G0W0 from r2SCAN, plus r2SCAN's shift by spin-orbit coupling run on half-Heusler ZrNiSn in F-43m, on the r2SCAN structure finished: calculated least direct gap = 1.17 eV; vs expt.: smallest direct gap 1.0 eV (half-Heusler, single crystal, optical reflectivity with Kramers-Kronig analysis)
GW (G0W0 from r2SCAN) run on enargite-type Cu3PSe4 finished: calculated least direct gap = 0.91 eV, calculated band gap with spin-orbit coupling = 0.88 eV, calculated least direct gap with spin-orbit coupling = 0.88 eV; vs expt.: band gap 1.4 eV (powder, 295 K, diffuse reflectance)
G0W0 from r2SCAN, plus r2SCAN's shift by spin-orbit coupling run on cubic ordered Ba0.5Sr0.5TiO3 in No. 225, r²SCAN-relaxed geometry finished: calculated least direct gap = 3.29 eV; vs expt.: Ba0.5Sr0.5TiO3 (alloy, Pm-3m): smallest direct gap 3.96 eV (film, optical transmittance)
HSE06 run on KCuVCl5 in C2/c finished: calculated least direct gap = 1.69 eV
GW (G0W0 from r2SCAN) run on monoclinic Ag2SeO3 in No. 14 finished: calculated least direct gap = 3.92 eV, calculated band gap with spin-orbit coupling = 3.83 eV, calculated least direct gap with spin-orbit coupling = 3.89 eV; vs expt.: band gap 3.72 eV (powder, diffuse reflectance)
HSE06 run on triclinic K2Os(OH)6 in No. 2 finished: calculated least direct gap = 2.40 eV
GW (G0W0 from r2SCAN) run on orthorhombic BaCuScTe2S in No. 63 finished: calculated least direct gap = 1.72 eV, calculated band gap with spin-orbit coupling = 1.21 eV, calculated least direct gap with spin-orbit coupling = 1.66 eV
r2SCAN run on monoclinic KLiCuF6 in No. 12 finished: calculated least direct gap = 0.51 eV
G0W0 from r2SCAN run on pyrochlore Y2Ti2O7, r²SCAN-relaxed geometry finished: calculated least direct gap = 4.63 eV
HSE06 run on rhombohedral P3Te2O12 in No. 148 finished: calculated least direct gap = 1.32 eV, calculated band gap with spin-orbit coupling = 1.32 eV
r2SCAN+rVV10 run on orthorhombic Ca5Sb2As in No. 62 finished: calculated least direct gap = 0.78 eV, calculated band gap with spin-orbit coupling = 0.75 eV
r2SCAN+rVV10 run on trigonal CaLaN in No. 156 finished: calculated least direct gap = 0.89 eV
GW (G0W0 from r2SCAN) run on CuC2N3 in Cmcm finished: calculated least direct gap = 4.18 eV, calculated band gap with spin-orbit coupling = 4.08 eV, calculated least direct gap with spin-orbit coupling = 4.15 eV
GW (G0W0 from r2SCAN) run on CuAlSeS in Cc finished: calculated least direct gap = 2.87 eV, calculated band gap with spin-orbit coupling = 2.86 eV, calculated least direct gap with spin-orbit coupling = 2.86 eV
GW (G0W0 from r2SCAN) run on orthorhombic ordered Cd0.5Zn0.5O in No. 31 finished: calculated least direct gap = 1.56 eV, calculated band gap with spin-orbit coupling = 1.54 eV, calculated least direct gap with spin-orbit coupling = 1.54 eV
rev-vdW-DF2 run on tetragonal TlGaTe2 in No. 140 finished: calculated least direct gap = 0.47 eV